Simulation summary

## TiWHf2O8 (Cmm2, No. 35)
SCAN results
remark: doubtful: it includes the strain energy of another functional's geometry
formation energy: -3.23 eV atom⁻¹

## Ge5Si (P3m1, No. 156)
DFT (r2SCAN) results
a-axis length: 3.982 angstrom
unit-cell parameter c: 9.753 angstrom
mass density: 4.851 g/cc
average distance from each atom to its closest neighbor: 2.427 angstrom

## TiHfSr2O6 (P4/mmm, No. 123)
DFT (LDA) results
atomic volume: 12.5 Å³ per atom

## Ge2SbScS5 (P3m1, No. 156)
rev-vdW-DF2 results
mass density: 4.076 g/cc
average distance from each atom to its closest neighbor: 2.627 angstrom
a-axis length: 3.808 angstrom
unit-cell parameter c: 15.32 angstrom
average of the 6 shortest interatomic distances from the Sc site: 2.620 angstrom

## ordered AlP0.5Sb0.5 (R3m, No. 160)
DFT (PBE) results
remark: without LO-TO splitting
top zone-centre optical mode: 404 1/cm

## Cu (Fm-3m), at 10 GPa
PET-MAD-S 1.6 (machine-learned potential) results
atomic volume: 10.7 Å³ per atom
observed: Cu (Fm-3m) at ambient pressure: volume = 11.60 Å³/atom (diffraction)

## GaIn5N6 (P31m, No. 157)
GFN1-xTB (tight binding) results
atomic volume: 16.5 Å³ per atom

## TiHfMn2O6 (R3, No. 146)
SevenNet-l3i5 (machine-learned potential) results
bulk modulus B_0: 151 GPa

## ordered Sc0.5Al0.5N (P4/mmm, No. 123), biaxial ε_∥ = +1%, (110) plane
DFT (PBE) results
atomic volume: 10.3 Å³ per atom

## VSiC2 (P6_3mc, No. 186), using the ZrSiC2 cell parameters
DFT (PBEsol) results
average distance from each atom to its closest neighbor: 2.020 angstrom
average of the 4 shortest interatomic distances from the V site: 2.070 angstrom

## Co2Rb3O4 (Cmcm, No. 63)
DFT (r2SCAN) results
largest local spin magnetic moment μ_spin: 1.510 μB

## MnS2 (Pa-3, No. 205)
DFT (PBEsol) results
atomic volume: 13.5 Å³ per atom

## Zr3Sn3N8 (R-3m)
DFT (PBEsol) results
remark: doubtful
hole effective mass (harmonic mean over directions): 0.665 m_e

## Cr3InO4Cl4, sheet, in-plane ε_xx = ε_yy = -0.75%
DFT (PBE) results
remark: doubtful
E_vac − E_VBM: 5.65 eV

## GaCuS2 (P3m1, No. 156), biaxial ε_∥ = -2%, (0001) plane
DFT (PBE) results
computed E_gap: 0.00 eV
observed: unstrained GaCuS2 (chalcopyrite, I-42d): band gap = 2.38 eV (298 K)

## rutile-type ZrO2 (P4_2/mnm, No. 136)
rSCAN results
remark: doubtful: it includes the strain energy of another functional's geometry
formation energy: -3.75 eV atom⁻¹
observed: ZrO2 (phase not stated): formation enthalpy = -1101 kJ/mol (298 K)